First-principles data

| Crystal | Space group | Case | Theory | Remark | Result | lab value |
|---|---|---|---|---|---|---|
| RbMgBO3 | P63/mmc | Si substituting for B, 1 in 6 | r²SCAN | - | lattice parameter along the a axis 5.379 Å; unit-cell parameter c 5.768 Å; average distance from the impurity site to the 3 nearest atoms 1.641 Å; per-atom volume change ΔV/V_0 3.729 % | - |
| Sb₂Te₃ | Pnma, #62 | two-dimensional (2D) nanosheet, 1L | LDA | - | EA 4.32 eV | - |
| Nb₄Co₄Sn₃Pb | P-43m, #215 | neutral cobalt vacancy defect (Vac_Co), 24-atom host supercell, chemical potentials taken from the elemental phases | MACE-MPA-0 (machine-learned potential) | - | E_f 2.26 eV | - |
| rock-salt HfN | Fm-3m | - | r²SCAN | - | near-Fermi-level density of states (DOS, window half-width ≈ 0.4 eV) 0.287 states/eV per atom | - |
| Fe₆Co₂PtNi₃ | Amm2, #38 | ruthenium incorporated on the iron sublattice (Ru_Fe) (site 2 of 3), Ru doping level: 16.7% | PBEsol | - | lattice parameter along the a axis 3.564 Å; lattice parameter b 5.049 Å; unit-cell parameter c 15.13 Å; average distance from the impurity site to the 12 nearest atoms 2.543 Å; per-atom volume change ΔV/V_0 1.067 % | - |
| NiCu | Pm-3m, #221 | - | PBE | - | enthalpy of formation 0.09 eV atom⁻¹ | - |
| HfZr₃Ni₇Ge₆ | R-3m, #166 | - | PBE | - | near-Fermi-level density of states (DOS, window half-width ≈ 0.4 eV) 0.765 states/eV per atom; energy of mixing ΔE_mix (reference states: Hf₄Ni₇Ge₆ and Zr₄Ni₇Ge₆, both in space group Im-3m) -0.827 meV atom⁻¹ | - |
| alpha-cristobalite SiO₂(100) surface | - | 10.2 Å thick | optB86b-vdW | - | IP 7.32 eV | SiO2 (amorphous): ionisation energy = 9.4 eV |
| Hf₃CN₂ | C2/c, #15 | fluorine incorporated on the nitrogen sublattice (F_N) (site 1 of 2), 1-in-12 replacement | r²SCAN | - | lattice parameter along the a axis 5.619 Å; lattice parameter b 9.705 Å; unit-cell parameter c 5.618 Å; average distance from the impurity site to the 6 nearest atoms 2.458 Å; per-atom volume change ΔV/V_0 1.001 % | - |
| A-Gd₂O₃(0001) surface | - | 11.9 Å thick | PBE | - | EA 2.92 eV | Gd2O3 (Ia-3): electron affinity = 2.5 eV |
| TeSe5 | P1 | - | HSE06@PBE | - | theoretical widest band gap in the vicinity of the Fermi level 1.345 eV; theoretical HOMO-LUMO energy gap ΔE_HL 1.345 eV | - |
| BaZnF₄(010) surface | Cmc2₁, #36 | 21.8 Å thick | B3LYP | - | EA 1.74 eV | - |
| zinc-blende InSb(110) surface | - | 9.1 Å thick | LDA | - | E_surf 0.51 J/m^2 | - |
| Ga₄AlSb₅(100) surface | Imm2, #44 | 6.5 Å thick | r²SCAN | - | E_surf 0.61 J/m^2 | - |
| β-CsCl(001) surface | - | 6.9 Å thick | PBE | - | E_surf 0.09 J/m^2 | - |
| Sc₂Ge₂Se₂S₃ | P3m1, #156 | - | rVV10 | doubtful: the cell and its end members may not have kept one structure | energy of mixing ΔE_mix (reference states: Sc₂Ge₂Se₅ and Sc₂Ge₂S₅, both in space group P-3m1) 13.44 meV atom⁻¹ | - |
| Bi2Te3 | R-3m | sheet, 3 layers | PBE+D3(BJ) | - | average distance from each atom to its closest neighbor 3.095 Å; vertical distance between the top and bottom atoms 27.83 Å; average interlayer spacing 10.14 Å | - |
| TiTaWMo(010) surface | Cmm2, #35 | 9.1 Å thick | PBE | doubtful: it includes the strain energy of another functional's geometry | E_surf 2.56 J/m^2 | - |
| Li₂O | R-3m, #166 | cadmium incorporated on the lithium sublattice (Cd_Li), +1.6% biaxial strain in the (111) plane, 1/16 doping | B3LYP | - | theoretical widest band gap in the vicinity of the Fermi level 3.187 eV; theoretical HOMO-LUMO energy gap ΔE_HL 0.790 eV; total magnetization of the cell 0.994 Bohr magnetons; maximum atom-resolved spin moment 0.186 Bohr magnetons | undoped Li2O (Fm-3m): band gap = 8.0 eV |
| Pt3CuAl8 | Cmmm | Pb substituting for Al (next to 4 Pt), 1 in 16 | PBEsol | doubtful | ΔE_sub 1.85 eV | - |
| Y₂ScAlN₄ | R-3m, #166 | carbon incorporated on the nitrogen sublattice (C_N) (next to 3 Al and 3 Y), 1-in-16 replacement | BLYP | doubtful: it includes the strain energy of another functional's geometry | ΔE_sub 3.56 eV | - |
| LaCuAl₃ | - | thin film exposing the (100) face, slab thickness of about 8 Å | optB86b-vdW | - | work function 4.07 eV | - |
| Hf₂SnSe₆ | P-3m1, #164 | phosphorus incorporated on the selenium sublattice (P_Se) (site 1 of 3), 1-in-24 replacement | r²SCAN0 | doubtful | total magnetization of the cell 0.500 Bohr magnetons; maximum atom-resolved spin moment 0.076 Bohr magnetons | - |
| AgCrSeTe(11-20) surface | R3m, #160 | 5.6 Å thick | PBEsol | - | magnetic moment per atom 0.75 μB per atom | - |
| HfZrN2 | P-6m2 | - | optB88-vdW | - | near-Fermi-level density of states (DOS, window half-width ≈ 0.4 eV) 0.265 states/eV per atom | - |
| α-quartz GeO₂ | P3₂21, #154 | - | PBE | - | average high-frequency dielectric constant 3.125; static refractive index n(0) averaged over directions 1.768; birefringence n_∥ − n_⊥ relative to the optic axis 0.030 | refractive index = 1.735 (quartz), size of the birefringence = 0.04 (hexagonal); GeO2 (P42/mnm): electronic permittivity = 4.4 (along c) |
| PtHg₂GaPb₂ | R-3m, #166 | aluminum incorporated on the platinum sublattice (Al_Pt), 1-in-4 replacement | r²SCAN+rVV10 | doubtful: it includes the strain energy of another functional's geometry | ΔE_sub 1.18 eV | - |
| InAs | Pa-3 | (001) surface, 7.5 Å film | PBEsol | doubtful: the cells may differ in a second way, such as a distortion that only some of them made, so their differences needn't come from the stated change | EA 4.07 eV | InAs (cubic, F-43m): electron affinity = 4.9 eV |
| Ga2Al2P3As | Cm | (010) surface, 9.8 Å film | r²SCAN | - | average distance from each atom to its closest neighbor 2.351 Å; height difference between the highest and lowest nuclei in the film 8.401 Å; shortest interatomic contact 2.308 Å | - |
| Sb4Se3Te3 | C2/m | - | PBE+D3(BJ) | - | mean atomic volume 28.9 Å3/atom | - |
| NaTl-type LiCd(111) surface | - | 7.8 Å thick | PBE | - | near-Fermi-level density of states (DOS, window half-width ≈ 0.2 eV) 0.372 states/eV per atom | - |
| In₂SeS | R3m, #160 | two-dimensional (2D) nanosheet, 2L | r²SCAN+D3(BJ) | - | hole effective mass m_h* harmonically averaged over directions 4.977 m0 | - |